| formula | space group | observed | functional | result |
|---|---|---|---|---|
| Hg3Rh2S6 | C2/m | - | HSE | calculated smallest direct band-gap energy Eg,dir 1.54 eV |
| Sc2Be3F12 | P213 | - | PBE0 | calculated smallest direct band-gap energy Eg,dir 10.24 eV; theoretical density 2.18 g/cm3; decomposition energy (negative if stable) 8 meV atom⁻¹ |
| AuLiS | Cmme | - | HSE06+D3 | calculated smallest direct band-gap energy Eg,dir 2.61 eV; theoretical density 7.38 g/cm3; decomposition energy (negative if stable) 12 meV atom⁻¹ |
| Pb2InTaO6 (lead indium tantalate) | Fm-3m | - | HSE | calculated smallest direct band-gap energy Eg,dir 3.73 eV; theoretical density 9.73 g/cm3 |
| Hg7Al2Br8 | P-1 | - | r2SCAN+D4 | calculated smallest direct band-gap energy Eg,dir 0.87 eV |
| Ta2SrRb2O7 | I4/mmm | - | HSE | calculated smallest direct band-gap energy Eg,dir 4.15 eV |
| CdBa2H6 | P-3m1 | - | HSE | calculated smallest direct band-gap energy Eg,dir 2.40 eV; theoretical density 4.99 g/cm3; decomposition energy (negative if stable) 24 meV atom⁻¹ |
| xenotime yttrium phosphate | I41/amd | band gap = 8.1 eV | HSE | calculated smallest direct band-gap energy Eg,dir 8.03 eV |
| chalcopyrite zinc silicon arsenide | I-42d | smallest direct gap = 2.12 eV (300 K, reflectance spectra), density = 4.69 g/cm³ (chalcopyrite, pycnometric) | r2SCANh | calculated smallest direct band-gap energy Eg,dir 1.87 eV; theoretical density 4.73 g/cm3; decomposition energy (negative if stable) -108 meV atom⁻¹ |
| Si2Te3 (silicon telluride) | P-31m | Si2Te3 (P-31c): band gap = 2.2 eV | HSE | calculated smallest direct band-gap energy Eg,dir 2.19 eV |
| Mn3F8 | C2/m | - | r2SCAN+U | calculated smallest direct band-gap energy Eg,dir 1.08 eV |
| Ra(N3)2 (radium azide) | C2/m | - | HSE | calculated smallest direct band-gap energy Eg,dir 4.64 eV |
| CrAgF5 | C2/c | - | r²SCAN | calculated smallest direct band-gap energy Eg,dir 0.31 eV |
| CuIn3SnP4 | R3m | - | HSE | calculated smallest direct band-gap energy Eg,dir 0.51 eV |
| CuPbO2 | P4/nmm | - | HSE | calculated smallest direct band-gap energy Eg,dir 1.86 eV |
| Ac2O3 (actinium oxide) | P-3m1 | - | r²SCAN | calculated smallest direct band-gap energy Eg,dir 4.33 eV |
| MoNbSr2O6 | P21/c | - | HSE | calculated smallest direct band-gap energy Eg,dir 1.54 eV |
| PdCl2 (palladium(II) chloride) | C2/c | - | HSE | calculated smallest direct band-gap energy Eg,dir 2.75 eV |
| Cu2PbO2 | C2/c | band gap = 1.7 eV (powder, optical measurement) | HSE | calculated smallest direct band-gap energy Eg,dir 1.72 eV |
| NS2F10As | P21 | - | r2SCAN+D4 | calculated smallest direct band-gap energy Eg,dir 5.24 eV |
| CdTl3SbO5 | P-1 | - | HSE | calculated smallest direct band-gap energy Eg,dir 2.31 eV |
| Ge3Mo4Se11 | P3 | - | HSE | calculated smallest direct band-gap energy Eg,dir 1.80 eV |
| Bi2Ge7Te10 | R3m | - | HSE | calculated smallest direct band-gap energy Eg,dir 0.28 eV |
| tetragonal barium carbide | - | - | HSE | calculated smallest direct band-gap energy Eg,dir 3.42 eV |